Calculated properties

GFN1-xTB (tight binding) gives 4H-germanium (+2.25% biaxial strain in the (0001) plane, other dimensions held) a lowest q = 0 optical phonon frequency ν_opt (minus sign if imaginary) of 42.65 cm⁻¹.
MACE-MPA-0 (machine-learned potential) predicts that Al2Ga2PSb3 [Pm, No. 6] has a ΔE_f of -0.21 eV per atom.
GGA-PBE predicts that rock-salt NbC [Fm-3m] has a V/N of 11.3 Å³/atom. In the lab, it shows a volume of 11.16 Å³/atom (diffraction).
HSE predicts that 2H-tungsten ditelluride [P63/mmc, No. 194] has a calculated direct band gap of 1.378 eV.
HSE gives cryolite-type ScNa3Cl6 (-2.4% biaxial strain in the (001) plane) a calculated direct band gap of 5.744 eV.
GFN1-xTB (tight binding) gives ordered Sn0.125Si0.875 [P21/m, No. 11] (-1.6% uniaxial strain along [001]) a V/N of 22.7 Å³/atom.
GW (G0W0@PBEsol) gives YZnGaO4 [R3m] (+1.6% biaxial strain in the (10-10) plane) a calculated E_gap of 3.97 eV.
r²SCAN gives ordered In0.5Ga0.5Te [I4/mcm, No. 140] (+2.4% biaxial strain in the (001) plane) a calculated E_gap of 0.20 eV.